| Compound | Space group | System | measured | Method | Remark | Result |
|---|---|---|---|---|---|---|
| NbCr3N4 | P4/mmm, no. 123 | - | - | MACE-MPA-0 (machine-learned potential) | - | C44 24.76 GPa; Poisson's ratio (Hill) 0.357; longitudinal sound velocity vl (polycrystalline) 6.018 km/s; transverse acoustic velocity vT in polycrystalline form 2.834 km/s; Debye characteristic temperature from elastic data 448.3 K |
| GaSe | - | nanosheet | - | r²SCAN | doubtful: it includes the strain energy of another functional's geometry | formation energy from the elements -0.66 eV atom⁻¹ |
| GeCr2O4 | Fd-3m, no. 227 | - | - | SevenNet-l3i5 (machine-learned potential) | not the ground state | K0 200 GPa |
| Mo3TaS8 | P-6m2, no. 187 | - | - | r²SCAN | doubtful | electronic density of states near the Fermi level (within about 0.4 eV) 0.171 states/eV per atom |
| ordered Ga0.5Al0.5Sb | Pmc21, no. 26 | sheared by +5.4% between the [100] and [010] axes | - | HSE06@PBE | - | calculated Eg (direct) 0.748 eV |
| ordered In0.25Ga0.75Sb | P3m1, no. 156 | (0001) plane strained biaxially by -3% | unstrained In0.25Ga0.75Sb (alloy, F-43m): band gap 0.5 eV (polycrystal, 300 K, electrical and optical) | PBEsol+D3(BJ) | - | calculated bandgap energy 0.00 eV |
| Ge2N2O | Cmc21, no. 36 | (010) plane strained biaxially by -1% | Ge2N2O (Cmc21): a = 9.312, b = 5.755, c = 5.105 Å (time-of-flight neutron diffraction, on the paper's own axes) | GGA-PBE | - | a 9.365 Å; b-axis lattice constant 5.872 Å; lattice parameter c 5.141 Å; ρ 4.447 g cm⁻³; ⟨dNN⟩ 1.812 Å; smallest first-neighbour distance of oxygen 1.790 Å |
| ordered Zn0.5Cd0.5Te | P-4m2, no. 115 | (001) plane strained biaxially by +2.4% | - | PBEsol+D3(BJ)+U | - | strain-induced change in total energy 5.142 meV/atom; mean in-plane stress (negative in compression) 1.125 GPa |
| Sn2PbBaO6 | Pmm2, no. 25 | - | - | MACE-MPA-0+D3(BJ) (machine-learned potential) | - | wavenumber of the lowest-lying optical phonon at the Brillouin zone centre (negative if imaginary) 42.56 1/cm |
| InKF4 | I-4m2, no. 119 | - | - | PET-MAD-S 1.6 (machine-learned potential) | - | volume per atom 16.6 Å³/atom |
| TaSTe | - | nanosheet, in-plane εxx = εyy = +1% | - | GGA-PBE | without LO-TO splitting | highest phonon wavenumber at q = 0 (without LO–TO splitting) 313 1/cm |
| NiCoSi | F-43m, no. 216 | - | - | DFT-LDA | - | volume per atom 12.0 Å³/atom |
| SrTiO3 | P4mm | on the lattice of BaTiO3 | unstrained SrTiO3 (Pm-3m): band gap 3.22 eV | SCAN | - | calculated bandgap energy 2.25 eV |
| ZnSr2N2 | I4/mmm, no. 139 | (100) plane strained biaxially by -1% | - | DFT-LDA | - | strain-induced change in total energy 2.143 meV/atom; mean in-plane stress (negative in compression) -1.938 GPa |
| AlBaGeH | P3m1, no. 156 | under uniaxial strain of -2.25% in the [0001] direction, other dimensions fixed | - | PBE0@PBE | - | calculated Eg (direct) 2.173 eV |
| GeSi5C6 | P3m1 | -4.5% biaxial strain in the (0001) plane | - | SevenNet-l3i5 (machine-learned potential) | without LO-TO splitting | highest phonon wavenumber at q = 0 (without LO–TO splitting) 907 1/cm |